Calculated properties

According to r²SCAN, La₂Ni₉Zn₈ (No. 166) has an E_f of -0.31 eV atom⁻¹.
According to r2SCAN+U, NaCoF₃ (No. 11) has an E_f of -2.61 eV atom⁻¹.
At the r²SCAN level, Li3ScO3 (Cm) shows a mean atomic volume of 9.3 Å3/atom.
According to r²SCAN, SrLuNi8B2 (P6/mmm) has a mean atomic volume of 12.4 Å3/atom.
At the r²SCAN level, NaHg2 (P6/mmm) shows a net magnetic moment μ of 0.00 μB/atom.
At the r2SCAN+rVV10 level, Gd₂CuO₂N (No. 71) shows an E_f of -2.40 eV atom⁻¹.
At the PBEsol+DMFT at 600 K with a fixed double counting level, Ni₂FeGe (No. 225) (double counting: fixed, kelvin: 600) shows a proportion of states on the magnetic ions at the poorer edge of the DMFT band gap, defined as 0 if the gap is absent or set by a broad band of 0.0 %.
According to r²SCAN, half-Heusler NaMgP (F-43m) has a net magnetic moment μ of 0.00 μB/atom.
According to r²SCAN, Ba₃HfRe₂O₉ (No. 164) has a net magnetic moment μ of 0.00 μB/atom.
When TiC (Fm-3m) is measured, the density is 4.99 g/cm³ and the cohesive energy is 328 kcal/mol. According to r²SCAN, titanium carbide (TiC) (No. 194) has a crystal density of 4.76 g/cc, an energy relative to competing phases of 232 meV per atom, an atomisation energy per atom of 6.90 eV atom⁻¹ and a density of states at the Fermi level of 0.19 per eV per atom.
Measurements on Li2Pd (P6/mmm) find a volume of 14.09 Å³/atom (diffraction). At the PBE level, Li₂Pd (No. 191) shows a mean atomic volume of 14.1 Å3/atom.
According to r²SCAN, Mn₇MoO₁₂ (No. 160) has an E_f of -1.91 eV atom⁻¹.
At the r²SCAN level, Y₂AuZn (No. 123) (non-spin-polarized) shows a crystal density of 8.02 g/cc, an atomisation energy per atom of 3.94 eV atom⁻¹ and a density of states at the Fermi level of 0.58 per eV per atom.
According to r²SCAN, MgAl₂SiAs₄ (No. 82) has a crystal density of 3.64 g/cc, an energy relative to competing phases of 34 meV per atom and an atomisation energy per atom of 3.62 eV atom⁻¹.
According to r²SCAN, Mg₃Zr₂F₁₄ (No. 12) has a crystal density of 2.61 g/cc, an energy relative to competing phases of 81 meV per atom and an atomisation energy per atom of 5.38 eV atom⁻¹.
According to r2SCAN (on a learned potential's structures, which DFT didn't relax again where its forces were small, with any size correction from that potential's own relaxations), lithium orthoniobate (Li₃NbO₄) (No. 164) (ion: Li, by: vacancy, directions: 1) has a Li migration energy Em (vacancy mechanism) of 0.46 eV.
According to r2SCAN+U+rVV10, FePdOCl₃ (No. 11) has a calculated band gap of 1.01 eV.
According to PBEsol+DMFT at 600 K, paramagnetic, He₂CoFeF₆ (No. 10) (double counting: following, kelvin: 600) has a charge gap of the paramagnetic DMFT solution of 4.7 eV, a maximum persistent local moment μ_loc (one Cartesian component, paramagnetic DMFT) of 4.8 μ_B and a maximum DMFT instantaneous local moment √⟨m_z²⟩ of 4.81 μ_B.
According to r2SCAN+U+rVV10, SrCrO₂ (No. 63) has a mean atomic volume of 14.5 Å3/atom.
At the r²SCAN level, Bi₂OSe₂ (No. 62) shows a crystal density of 7.99 g/cc, an energy relative to competing phases of 27 meV per atom and an atomisation energy per atom of 3.20 eV atom⁻¹.
Experiment gives HgO (Imm2) a volume of 16.13 Å³/atom (diffraction). According to r2SCAN+D4, mercuric oxide (HgO) (No. 73) has a mean atomic volume of 17.1 Å3/atom.
In the lab, CuAlS2 (I-42d) shows a band gap of 3.6 eV (direct). At the r2SCAN+rVV10 level, copper aluminum disulfide (CuAlS₂) (No. 115) shows a calculated band gap of 1.97 eV.
According to PBE, FrFeCoAs₂ (No. 129) has a maximum local moment m_max of 1.74 μ_B, a spontaneous magnetization of 0.00 T, a Fermi-level spin polarization magnitude of 0.0 % and an E(lowest non-FM order) − E(FM) of -40 meV per magnetic atom.
According to r²SCAN, YPt5Sb (R-3m) has a mean atomic volume of 18.2 Å3/atom.